Computed values

formula  symmetry  experiment  functional  remark  heat of formation [eV per atom]
Fe₂YbO₄  R3̄m, rhombohedral  -  HSE06+D3  D3 may have made this false  -2.3
B2 RhGd  -  formation enthalpy = -140 kJ/mol (give or take 0.022, by direct synthesis calorimetry)  DFT (PBE)  -  -0.8
trigonal SbI₃  -  formation enthalpy = -100 kJ/mol (298 K)  LAK  -  -0.3
Cs2Ba3(P2O7)2  P212121  -  MS2  -  -2.7
calcite-type FeBO3  R-3c  -  DFT (PBEsol)  -  -1.8
MgS  F4̄3m, cubic  MgS (Fm-3m): formation enthalpy = -84.39 kcal/mol (298 K)  r²SCAN+rVV10  -  -1.6
Rh2S3  Pbcn  formation enthalpy = -262.8 kJ/mol, or -0.5447 eV/atom (298 K)  hybrid DFT (HSE06)  -  -0.7
UB₂  P6/mmm, hexagonal  formation enthalpy = -39.3 kcal/mol (298 K)  rev-vdW-DF2  -  -0.6
TiCoSn  F-43m  -  r²SCAN+D4  -  -0.3
chalcanthite (CuSO₄·5H₂O)  -  formation enthalpy = -2321 kJ/mol for CuSO4(H2O)5, or -1.146 eV/atom (298.15 K)  optB86b-vdW  -  -1.1
CsCl-type CsAu  Pm-3m  -  r²SCAN+rVV10  -  -0.3
columbite Nb₂NiO₆  -  -  LAK  -  -2.7
Pb₂RbCl₅  P2₁/c, monoclinic  -  LAK  -  -1.8
BiTlTe₂  R3̄m, rhombohedral  -  vdW-DF2  -  -0.3
Pb₃Zr₅  P6₃/mcm, hexagonal  formation enthalpy = -404 kJ/mol (give or take 0.032, by direct synthesis calorimetry)  MACE-MPA-0 (a learned potential that was trained on PBE), at its own relaxed structure and not DFT's  -  -0.3
wurtzite ZnO  P6₃mc, hexagonal  formation enthalpy = -348.3 kJ/mol (zincite, 298 K)  LAK  -  -1.8
NaClO₃  P2₁3, cubic  formation enthalpy = -365.8 kJ/mol (298 K)  DFT (LDA)  -  -1.0
cubic Laves phase Rh₂Y  -  formation enthalpy = -196 kJ/mol, or -0.678 eV per atom (by direct-synthesis calorimetry)  MACE-MPA-0 (a learned potential that was trained on PBE), at its own relaxed structure and not DFT's  -  -0.7
GdScO3  Pnma  -  DFT (r2SCAN)  -  -3.8
Heusler GaTiNi₂  -  formation enthalpy = -170 kJ/mol, or -0.441 eV per atom (give or take 0.023, by high-temperature direct reaction calorimetry)  optB88-vdW  -  -0.5
L21 AlNbNi₂  -  -  DFT (PBE)  -  -0.4
WAg₂O₄  Pnn2, orthorhombic  WAg2O4 (phase not stated): formation enthalpy = -221.2 kcal/mol (298 K)  rVV10  -  -1.4
TbRbSe₂  R3̄m, rhombohedral  -  B3LYP  -  -2.0
Fe₂Ca₂O₅  Pnma, orthorhombic  formation enthalpy = -2130.1 kJ/mol, or -2.453 eV/atom (298 K)  BEEF-vdW  -  -2.2
SbSeI  Pnma, orthorhombic  formation enthalpy = -77.31 kJ/mol (powder, 298 K, electromotive force)  HSE06+D3  -  -0.4
L21 GaVNi₂  -  -  DFT (r2SCAN)  -  -0.3
defect chalcopyrite HgGa2Se4  I-4  -  r²SCAN+D3  -  -0.6
NbGdBa₂O₆ double perovskite  I4/m, tetragonal  -  RPBE  -  -2.9
Ni3Sn-type CdMg₃  -  formation enthalpy = -22.6 kJ/mol for CdMg3 (298 K)  BLYP  -  -0.1
cubic perovskite PbCsCl₃  -  -  LAK  -  -1.9
Re₂P  Pnma, orthorhombic  -  optB88-vdW  -  -0.2
Ni₂B  I4/mcm, tetragonal  formation enthalpy = -63.8 kJ/mol (tetragonal, 298 K)  PET-OMATPES (a learned potential that was trained on r²SCAN), at its own relaxed structure and not DFT's  -  -0.3